Computed values

DFT (PBEsol) gives thallium fluorosilicate [Fm-3m, #225] (remark: without LO-TO splitting) a highest zone-center phonon of 704 cm-1. In experiments on it, the highest zone-centre phonon is 690 cm⁻¹ (powder, ATR infrared spectroscopy).
DFT (PBEsol) gives zinc-blende gallium monoarsenide [F-43m, #216] (at 4 gigapascals) (remark: without LO-TO splitting) a highest zone-center phonon of 279 cm-1. When GaAs (F-43m) at ambient pressure is measured, the highest zone-centre phonon is 269.1 cm⁻¹ (polycrystal, 295 K, micro-Raman).
DFT (PBEsol) gives indium aluminum arsenide (In2AlAs3) [I-4m2, #119] (remark: without LO-TO splitting) a highest zone-center phonon of 342 cm-1.
DFT (PBEsol) gives matlockite (PbFCl) [P4/nmm, #129] (remark: without LO-TO splitting) a highest zone-center phonon of 288 cm-1.
DFT (PBEsol) predicts that half-Heusler LiInGe (remark: without LO-TO splitting) has a highest zone-center phonon of 258 cm-1.
r2SCAN meta-GGA predicts that rock-salt titanium(III) nitride (ε_[110] = -1.2%, uniaxial) (remark: without LO-TO splitting) has a highest zone-center phonon of 538 cm-1.
RPBE predicts that B2 CoGa [Pm-3m, #221] (remark: without LO-TO splitting) has a highest zone-center phonon of 220 cm-1.
DFT (PBEsol) gives ZrNi2Al [Fm-3m] (remark: without LO-TO splitting) a highest zone-center phonon of 289 cm-1.
DFT-LDA gives antiperovskite Ti3InC (constrained to the Ti3AlC lattice) (remark: without LO-TO splitting) a highest zone-center phonon of 724 cm-1.
DFT (PBEsol) predicts that O3-NaScO2 ((0001) plane strained biaxially by +2%) (remark: without LO-TO splitting) has a highest zone-center phonon of 511 cm-1.
DFT (PBEsol) predicts that 2H-carborundum [P63mc, #186] ((0001) plane strained biaxially by +1.5%) (remark: without LO-TO splitting) has a highest zone-center phonon of 816 cm-1. When unstrained SiC (3-layer polytype, F-43m) is measured, the highest zone-centre phonon is 795 cm⁻¹ (Raman).
DFT (PBEsol) gives WMoB [P3m1] (remark: without LO-TO splitting) a highest zone-center phonon of 699 cm-1.
AM05 predicts that half-Heusler ZrCoAs (remark: without LO-TO splitting) has a highest zone-center phonon of 259 cm-1.
DFT (PBEsol) predicts that the Sc-Cu-Sn compound ScCuSn [F-43m, #216] (remark: without LO-TO splitting) has a highest zone-center phonon of 231 cm-1.
DFT (PBEsol) predicts that lithium orthomolybdate [Fd-3m, #227] (remark: without LO-TO splitting) has a highest zone-center phonon of 891 cm-1.
DFT-LDA gives the Zr-Ta-Al compound ZrTaAl2 [P4/mmm, #123] (remark: without LO-TO splitting) a highest zone-center phonon of 317 cm-1.
r2SCAN meta-GGA predicts that the Ta-W-Mo compound TaWMo2 [Fm-3m, #225] (remark: without LO-TO splitting) has a highest zone-center phonon of 238 cm-1.
DFT (PBE) predicts that yttrium orthotantalate [I41/amd, #141] (remark: without LO-TO splitting) has a highest zone-center phonon of 903 cm-1. When YTaO4 (C2/c) is measured, the highest zone-centre phonon is 825 cm⁻¹ (powder, Raman at room temperature).
CHGNet 0.3.0 (machine-learned potential) gives AuGa2 [Fm-3m] (remark: without LO-TO splitting) a highest zone-center phonon of 98 cm-1.
DFT-LDA gives zirconium palladium silicide (ZrPd2Si2) [I4/mmm, #139] (remark: without LO-TO splitting) a highest zone-center phonon of 540 cm-1.
DFT-LDA gives rock-salt strontium monosulfide (remark: without LO-TO splitting) a highest zone-center phonon of 194 cm-1. When it is measured, the zone-centre TO phonon is 185 cm⁻¹.
PBEsol+D3(BJ) predicts that half-Heusler LiAlSi ((110) plane strained biaxially by -1%) (remark: without LO-TO splitting) has a highest zone-center phonon of 406 cm-1.
PET-OMAD-S (machine-learned potential) predicts that scandium copper sulfide (ScCuS2) [P3m1, #156] (remark: without LO-TO splitting) has a highest zone-center phonon of 373 cm-1.
DFT (PBEsol) gives half-Heusler hafnium nickel stannide [F-43m, #216] (at 8 gigapascals) (remark: without LO-TO splitting) a highest zone-center phonon of 252 cm-1.